DFT results

formula & space group & case & functional & remark & result & observed \\
\hline
Ag3CuI4 & R-3m & - & HSEsol & - & calculated band gap 1.50 eV & - \\
rhombohedral KNbO3 & R3m & +2% biaxial strain in the (0001) plane, other dimensions held & HSE06 & - & calculated band gap 4.17 eV & - \\
WMoTe4 & P-6m2 & ε_biax = +3% in the (0001) plane & HSE06 & - & calculated smallest direct gap 1.153 eV & - \\
L21 VFe2Al & - & - & SevenNet-l3i5 (machine-learned potential) & - & volume 11.6 Å³/atom & - \\
FeRhNiAl & Pmmm & using the FeRhPtAl cell parameters & r²SCAN & - & magnetic moment 1.03 μB/atom & - \\
SrPBr & I4mm & - & revPBE+D3(BJ) & - & density of states within about 0.2 eV of the Fermi level 0.146 states/eV per atom & - \\
CdSc2O4 & I-4 & - & r²SCAN & - & volume 17.1 Å³/atom & - \\
molybdenum(IV) sulfide & - & freestanding sheet, in-plane uniaxial ε = +1.6%, ⊥ shortest lattice translation & PBE & - & energy relative to the unstrained cell 2.615 meV/atom; uniaxial stress, positive in tension 1.897 N/m & - \\
hcp zinc metal & - & - & r²SCAN & - & volume 14.4 Å³/atom & volume = 15.21 Å³/atom (diffraction) \\
ZrTi3Si4 & Pm & +0.5% biaxial strain in the (001) plane & r²SCAN & - & lattice constant a 5.110 Å; lattice constant b 3.693 Å; lattice constant c 6.626 Å; density 4.611 g/cm³; mean distance to the nearest neighbour 2.513 Å; shortest distance from Ti to its first shell of neighbours 2.571 Å & - \\
Pd3NiSi4 & R3 & - & MACE-MPA-0 (machine-learned potential) & - & lowest optical phonon at the zone centre (negative if imaginary) 82.37 cm⁻¹ & - \\
Ni4In & P-6m2 & - & PET-OMat-S (machine-learned potential) & without LO-TO splitting & highest zone-center phonon 275 cm-1 & - \\